Within LDA, a neutral Mg-on-Ga antisite in MgAu8Ga2 in P-1, triclinic (33-atom simulation cell) is found to have a D(E) averaged from about 0.4 eV below to about 0.4 eV above E_F of 0.259 states/eV per atom.
A neutral vacant Mg site in MgZrGa6 in P4/mmm, tetragonal (32-atom simulation cell) was studied in r2SCAN, where its D(E) averaged from about 0.4 eV below to about 0.4 eV above E_F equals 0.346 states/eV per atom.
Within TM, a (001)-oriented yttrium disulfide surface in P2_1/c, monoclinic (7.7 Å thick film) is found to have an ionization energy of 6.29 eV.
Li2AgTlCl6 in R3, rhombohedral was studied in r2SCAN, where its unit-cell parameter a equals 6.553 Å and its unit cell dimension c equals 18.00 Å.
Substitutional Zn on the Cu site in stannite-type Cu2HgGeS4 (1 out of 8) was studied in PBEsol, where its substitutional energy equals 0.03 eV.
Within r²SCAN+SOC, NbMoSi in P-62m, hexagonal is found to have a formation energy of -0.59 eV per atom.
Within optB88-vdW, Pt3Cu2Al3 in P4mm is found to have a D(E) averaged from about 0.4 eV below to about 0.4 eV above E_F of 0.367 states/eV per atom.
a (100)-oriented WRuNi2 surface in I4/mmm, tetragonal (7.3 Å thick film) was studied in optPBE-vdW, where its D(E) averaged from about 0.2 eV below to about 0.2 eV above E_F equals 1.062 states/eV per atom.
Within r2SCAN, the (11-20) surface of Co3Ni2 in R-3m (6.1 Å film) is found to have a magnetic moment per atom of 1.43 μB per atom.
Substitutional Ag on the Cu site in Au2CuAlTe4 in I-42m, tetragonal (1 out of 4) was studied in PBEsol+D3, where its D(E) averaged from about 0.4 eV below to about 0.4 eV above E_F equals 0.512 states/eV per atom.
Within HISS, substitutional P on the As site (next to 3 Mo and 1 Nb) in MoNbAs3 in C2/m, monoclinic (1 out of 18) is found to have a D(E) averaged from about 0.4 eV below to about 0.4 eV above E_F of 0.322 states/eV per atom.
a (11-20)-oriented BaHfAu2Ga2 surface in P-6m2, hexagonal (4.4 Å thick film) was studied in r2SCAN, where its vacuum work function equals 3.50 eV.
Within PET-OMat-S+D3(BJ) (machine-learned potential), huanzalaite (magnesium wolframate) is found to have an average volume per atom of 11.2 Å³ per atom. As measured, it has a volume of 11.00 Å³/atom (diffraction).
Within PBEsol, substitutional P on the S site (site 1 of 3) in Y3CuSnS7 in P6_3, hexagonal (1 out of 14) (remark: doubtful) is found to have a cell spin magnetic moment of 0.332 μB and a largest atomic spin magnetic moment of 0.087 μB.
Substitutional C on the N site (site 2 of 2) in Zr4AuN3 in P6_3/mmc, hexagonal (1 out of 18) was studied in r2SCAN, where its unit-cell parameter a equals 3.268 Å, its unit cell dimension c equals 24.73 Å, its doped-site bond distance d_avg, averaged over the 6 nearest neighbours equals 2.278 Å and its per-atom volume change ΔV/V_0 equals 0.307 %.
Within PBEsol, the (010) surface of Ga6P5Sb in Cm (11.7 Å film) is found to have an ionization energy of 4.86 eV.